Computed values

MACE-MPA-0 (machine-learned potential) run on Hf2InSc2N5 [R-3m, No. 166] finished: lowest zone-center optical phonon frequency (negative if imaginary) = 35.64 cm⁻¹
GGA-PBEsol run on Sr2ScNbO6 [Pmm2], on the lattice of Ba2ScNbO6 finished: m_e* = 1.40 m₀
r²SCAN run on WVSe4 [P-6m2], on the lattice of WMoSe4 finished: highest spin moment of any atom = 1.075 Bohr magnetons
PBE+D3(BJ) run on lithium niobite (LiNbO2) [P3m1, No. 156], pressure: 2 GPa finished: lattice constant a = 2.876 Å, unit-cell edge length c = 21.38 Å, crystal density = 5.717 g/cm3, mean NN distance = 2.054 Å, minimum distance from O to its nearest neighbors = 1.919 Å, maximum distance from O to its first-shell neighbors = 2.150 Å
r²SCAN run on CdNiGe8 [C222, No. 21] finished: calculated band-gap energy = 0.00 eV
MACE-MPA-0 (machine-learned potential) run on ScSbO3 [R-3, No. 148] (remark: doubtful: it relaxed to a cell whose proportions differ from the given one's by over 8%) finished: bulk modulus K = 55 GPa
GGA-PBEsol run on Zn4Se3S [P-43m, No. 215] finished: lowest zone-center optical phonon frequency (negative if imaginary) = 70.29 cm⁻¹
GGA-PBEsol run on PdFe [C2/m] finished: crystal density = 10.19 g/cm3, mean NN distance = 2.521 Å, lattice constant a = 8.946 Å, b-axis lattice constant = 2.707 Å, unit-cell edge length c = 4.543 Å, β angle of the conventional unit cell = 106.0 degrees
GGA-PBEsol run on TaNiAl2 [I-4m2] finished: density of states at the Fermi energy = 0.740 states/eV per atom, Fermi velocity averaged over the Fermi surface = 3.361 10⁵ m/s
PBE+D3(BJ) run on In2Ga2SSe3 [R3m] finished: formation energy per atom = -0.51 eV atom⁻¹
GGA-PBEsol run on L12 Fe3Ge finished: V/N = 11.5 Å³ per atom; vs lab value: Fe3Ge (P63/mmc): volume = 12.21 Å³/atom (diffraction)
GGA-PBEsol run on WTaN2 [P-6m2, No. 187] finished: DOS near E_F (about ±0.2 eV) = 0.395 states/eV per atom, Fermi velocity averaged over the Fermi surface = 5.825 10⁵ m/s
GGA-PBEsol run on TaPb2ScO6 [Amm2, No. 38], (010) plane strained biaxially by +2.4% finished: V/N = 14.0 Å³ per atom
PW91 run on ZnSnTe2 [P-6m2, No. 187] (remark: doubtful: it includes the strain energy of another functional's geometry) finished: formation energy per atom = -0.08 eV atom⁻¹
GGA-PBEsol run on cadmium tetraphosphide (CdP4) [P2_1/c, No. 14], under uniaxial strain of +2.25% in the [001] direction finished: calculated band-gap energy = 0.27 eV; vs lab value: unstrained CdP4 (monoclinic, P21/c): band gap = 1.0 eV
LDA run on Al8AsPSb6 [Amm2], +3.6% shear strain between [001] and [100] finished: calculated band-gap energy = 0.69 eV
PW91 run on rocksalt silver bromide [Fm-3m, No. 225], (111) plane strained biaxially by +0.5% finished: lowest zone-center optical phonon frequency (negative if imaginary) = 69.09 cm⁻¹
r²SCAN run on zirconium nitride (ZrN) [P6_3/mmc, No. 194], (0001) plane strained biaxially by -0.8% finished: V/N = 11.9 Å³ per atom; vs lab value: unstrained ZrN (Fm-3m): volume = 11.99 Å³/atom (diffraction)
HSE06@PBE run on SnGeSeTe, sheet, +0.8% uniaxial strain in its plane, at right angles to a shortest lattice vector (remark: doubtful: the step to a band edge, which was taken from another method's bands, may not hold here) finished: ionisation energy = 3.93 eV
GGA-PBE run on rocksalt germanium telluride finished: V/N = 27.0 Å³ per atom; vs lab value: volume = 27.16 Å³/atom (diffraction)
revTPSS run on Mo2WC3 [P-6m2, No. 187], under uniaxial strain of +2% in the [1-100] direction finished: V/N = 10.4 Å³ per atom
rSCAN run on LuAP (LuAlO3) [R3c, No. 161], (0001) plane strained biaxially by +1.6% finished: m_h* (harmonic average over directions) = 0.910 m₀
PET-OMat-S (machine-learned potential) run on Mo2NbTaC2 [P3m1, No. 156], P3m1 ordering, 30% unlike pairs finished: arithmetic mean of the Voigt and Reuss shear moduli = 115.9 GPa, Young's modulus (Voigt–Reuss–Hill average) = 299.8 GPa, c11 = 435.6 GPa, c12 = 131.7 GPa, c13 = 154.9 GPa, c33 = 418.0 GPa
GGA-PBE run on ScInN2 [P4/mmm, No. 123] finished: lowest zone-center optical phonon frequency (negative if imaginary) = 145.9 cm⁻¹
SCAN run on Mo3WN4 [P-3m1, No. 164] finished: DOS near E_F (about ±0.2 eV) = 0.340 states/eV per atom
PET-OMAD-S (machine-learned potential) run on SnTaS2Se2 [P3m1, No. 156] (remark: doubtful: it includes the strain energy of another functional's geometry) finished: formation energy per atom = -0.51 eV atom⁻¹
GGA-PBE run on AgCuPd2 [C2/m, No. 12] finished: mean distance between the copper site and the 12 closest atoms = 2.761 Å
HSE run on Ba2Si [Fm-3m] finished: calculated band-gap energy = 0.33 eV
r²SCAN run on half-Heusler PtHfGe finished: calculated direct band gap = 1.593 eV
GGA-PBE run on InNiAuMn [F-43m, No. 216] finished: magnetic moment = 1.00 μB per atom
vdW-DF2 run on PtTiTe4 [P2/m, No. 10] (remark: doubtful: it includes the strain energy of another functional's geometry) finished: formation energy per atom = -0.24 eV atom⁻¹
LDA run on ZrSi3O8 [Cmmm, No. 65] finished: bulk modulus K = 278 GPa